Calculated properties

## cubic SrRuO3 (space group Pm-3m)
PBE results
density of states within about 0.2 eV of the Fermi level: 0.466 states/eV per atom
spin polarisation near the Fermi level: -1.09 %
largest spin moment on one atom: 1.238 μB
experimental value: SrRuO3 (Pnma): ordered moment = 1.4 μB (for Ru, at a low temperature, by neutron diffraction, on a powder)